Computed values

Crystal  Symmetry  System  Method  Remark  Result  expt.
S  P3221  +1.5% uniaxial strain along [0001]  rev-vdW-DF2  doubtful: it relaxed to a cell whose proportions differ from the given one's by over 8%  calculated smallest direct gap 1.754 eV  -
BeZn2Se2Te  P3m1, No. 156  -  PBEsol  -  calculated smallest direct gap 0.698 eV  -
NaBaHgBi  F-43m, No. 216  +1.5% (111) biaxial strain  GW (G0W0@r2SCAN)  -  calculated smallest direct gap 1.190 eV  -
Cd3HgS4  Amm2  +1.5% biaxial strain in the (010) plane, other dimensions held  DD-PBE0  -  calculated smallest direct gap 1.521 eV; median energy of the optical transitions 5.984 eV  -
Ag2YAsO4  P2/m, No. 10  -  HSE06  -  calculated smallest direct gap 1.501 eV  -
foordite (tin niobate)  -  uniaxial strain ε = -2.4% along [100]  HSE06  -  calculated smallest direct gap 2.594 eV  -
TlIrS2  P63/mmc, No. 194  -  HISS  -  calculated smallest direct gap 2.012 eV; shear modulus (Hill average) 35.47 GPa; Young's modulus (Hill average) 93.32 GPa; elastic constant C11 178.1 GPa; elastic constant C12 66.61 GPa; elastic constant C13 51.04 GPa  -
SbNO2F6  Cmmm, No. 65  -  rMS-RPBEl  -  calculated smallest direct gap 3.910 eV  -
rubidium lithium molybdate  P31c, No. 159  same cell size and shape as RbLiCrO4  vdW-DF-cx  -  calculated smallest direct gap 4.431 eV  -
CdHg2Zn2S5  R3m  on the lattice of CdHg2Zn2Se5  HSE06  -  calculated smallest direct gap 1.007 eV  -
magnesium acetylide  P42/mnm, No. 136  +3% (100) biaxial strain  r²SCAN  -  calculated smallest direct gap 3.249 eV  -
InAl2Ga2Sb3As2  Cm, No. 8  -  r²SCAN  -  calculated smallest direct gap 0.372 eV  -
C7H5Sb  Pc, No. 7  -  rVV10  doubtful: the cell isn't fully relaxed  calculated smallest direct gap 1.801 eV  -
Sr4NbSb3O14  Cm, No. 8  -2% (001) biaxial strain  PBEsol  -  calculated smallest direct gap 1.086 eV  -
MgAgAlSe3  Cm  -3% uniaxial strain along [010]  r²SCAN  -  calculated smallest direct gap 1.445 eV  -
orthorhombic BaCu2Se2  -  +1.2% (001) biaxial strain  M06-HF  -  calculated smallest direct gap 6.918 eV  unstrained BaCu2Se2 (Pnma): band gap = 1.8 eV (powder, 295 K, diffuse reflectance)
Ti4SnSe10  P-3m1  -  HSE06+D3(BJ)  doubtful  calculated smallest direct gap 0.777 eV  -
Sb4SSe3Te2  R3m, No. 160  -2% (0001) biaxial strain  r2SCAN+rVV10  -  calculated smallest direct gap 0.583 eV  -
Sn5SSe9  P3m1, No. 156  -  r²SCAN  -  calculated smallest direct gap 1.200 eV  -
cubic antiperovskite Ba3SnO  -  +1.2% (110) biaxial strain  PBE0-1/3  doubtful: the k-mesh, or the interpolation on it, may be too coarse  calculated smallest direct gap 0.644 eV  -
C6H9N3S2  P21, No. 4  +3% (001) biaxial strain  OFR2  -  calculated smallest direct gap 1.964 eV  -
Be2CuInTe4  I-42m, No. 121  -  HSE06  -  calculated smallest direct gap 2.142 eV; shear modulus (Hill average) 29.20 GPa; Young's modulus (Hill average) 74.42 GPa; elastic constant C11 78.73 GPa; elastic constant C12 38.90 GPa; elastic constant C13 42.98 GPa  -
BiGaSeO6  P312, No. 149  same cell size and shape as BiGaTeO6  SCAN+rVV10  -  calculated smallest direct gap 1.778 eV  -
AgYTe2  I-42d, No. 122  -  PBEsol  -  calculated smallest direct gap 1.796 eV  -